Calculated properties

Fe2S3N (space group C2/m), C2/m order with 50% unlike pairs by PBEsol+DMFT => largest lasting magnetic moment of any d shell in the paramagnetic regime 0.327 μB, max. instantaneous d moment 1.608 μB, quasiparticle mass enhancement factor m*/mb 1.507
tetragonal CoPt3 (space group P4/nmm) by DFT (PBEsol) => magnetic moment per atom 0.54 μB per atom [expt.: Co0.25Pt0.75 (Pm-3m): saturation moment per atom = 0.7 μB]
tetragonal FeRh3Al2 (space group P4/mmm), -2.4% (001) biaxial strain, out-of-plane dimension fixed by PBEsol+DMFT => theoretical band gap 0.00 eV
tetragonal CrPt2Cu (space group P4/mmm) by HSE06 hybrid DFT => atomic volume 14.0 Å^3/atom
orthorhombic Ba2AlP2 (space group Cmc2_1) by optB88-vdW (remark: doubtful: it includes the strain energy of another functional's geometry) => formation energy from the elements -1.03 eV/atom
hexagonal TaP (space group P-62m) by DFT (PBEsol) => near-Fermi-level density of states (DOS, window half-width ≈ 0.2 eV) 0.398 states/eV per atom
geikielite (MgTiO3), -4.5% [0001] uniaxial strain by SevenNet-l3i5+D3(BJ) (machine-learned potential) => E(ε) − E(0) 14.22 meV/atom, uniaxial stress (tension positive) -9.729 GPa
orthorhombic Sc2O2Se (space group Immm) by MS-PBEl => atomic volume 17.1 Å^3/atom
orthorhombic Pd3Co5 (space group Pmm2) by DFT (PBEsol) => magnetic moment per atom 1.25 μB per atom
tetragonal KMnAs (space group P4/nmm) by r2SCAN+D3(BJ) (remark: not the ground state) => magnetic moment per atom 0.86 μB per atom
monoclinic Ba2CaB2Se6 (space group C2/m) by DFT (PBEsol) (remark: doubtful) => effective mass of electrons 0.84 m_e
rhombohedral Ti3CrC4 (space group R-3m) by PBEsol+DMFT => largest lasting magnetic moment of any d shell in the paramagnetic regime 0.475 μB, max. instantaneous d moment 1.947 μB, quasiparticle mass enhancement factor m*/mb 1.415
V3Al2C2N3 (space group R3m) by PBEsol+DMFT => largest lasting magnetic moment of any d shell in the paramagnetic regime 0.690 μB, max. instantaneous d moment 1.882 μB, quasiparticle mass enhancement factor m*/mb 1.524
rhombohedral Zr4SiN5 (space group R-3m) by optB88-vdW (remark: doubtful) => near-Fermi-level density of states (DOS, window half-width ≈ 0.2 eV) 0.376 states/eV per atom
Pt2Se3 (space group R-3m) by GFN1-xTB (tight binding) => near-Fermi-level density of states (DOS, window half-width ≈ 0.2 eV) 0.318 states/eV per atom
orthorhombic Mg2MnSe3 (space group Imm2), parallel magnetic moments by TM => theoretical band gap 1.45 eV
LaIr2Zn2 (space group I4/mmm) by DFT (PBEsol) => bulk elastic modulus 133 GPa
AgYF4 (space group P4/mmm) by RS-DDH => theoretical band gap 6.56 eV
orthorhombic MgIrSn2 (space group Cmcm), -3% [001] uniaxial strain by PET-OMat-S (machine-learned potential) => E(ε) − E(0) 5.548 meV/atom, uniaxial stress (tension positive) -2.767 GPa
B2 ScRh (space group Pm-3m) by MGGAC => spectral reflectance at 589 nm 54.54 %, refractive index at a wavelength of 589 nm 1.661, k (589 nm) 2.745, refractive index at a wavelength of 193 nm 1.146, k (193 nm) 2.799
LuNiSi (space group I41md) by HISS => near-Fermi-level density of states (DOS, window half-width ≈ 0.2 eV) 0.420 states/eV per atom
orthorhombic Ag2CdSnS4 (space group Ama2) by PBE0 => theoretical minimum direct band gap 1.774 eV
MgBeSnPbAs4 (space group C2) by SCAN => theoretical band gap 0.27 eV
orthorhombic SrVS3 (space group Cmc2_1) by DFT (PBEsol) => formation energy from the elements -1.36 eV/atom
tetragonal Na2AgBiS4 (space group P4/n), P-4 ordered phase, 33% dissimilar pairs by DFT (PBEsol) => formation energy from the elements -0.45 eV/atom
hexagonal NaICl2 (space group P6_3/mmc) by SOGGA11 => elastic-constant Debye temperature TD 136.7 K
trigonal GaAl5N5Sb (space group P3m1) by mBEEF => near-Fermi-level density of states (DOS, window half-width ≈ 0.4 eV) 0.092 states/eV per atom
tetragonal Zr4NO (space group I4_1md), -1% [001] uniaxial strain by DFT (PBEsol) => atomic volume 15.6 Å^3/atom
triclinic K2H4CoS2O10 (space group P-1) by HSE12s => strong-absorption edge at α = 10 × 10⁴ cm⁻¹ 6.650 eV, spectral reflectance at 589 nm 3.956 %, refractive index at a wavelength of 589 nm 1.497, k (589 nm) 0.000, refractive index at a wavelength of 193 nm 1.628, k (193 nm) 0.005
orthorhombic GdPdAl (space group Pnma) by HSE06 hybrid DFT => atomic volume 20.3 Å^3/atom
WMoTe4, 2D sheet by r2SCAN meta-GGA => near-Fermi-level density of states (DOS, window half-width ≈ 0.2 eV) 0.121 states/eV per atom
tetragonal MoNi2Cu (space group I4/mmm) by MACE-MPA-0 (machine-learned potential) => min. optical phonon freq. at Γ (imag. as negative) 153.3 cm-1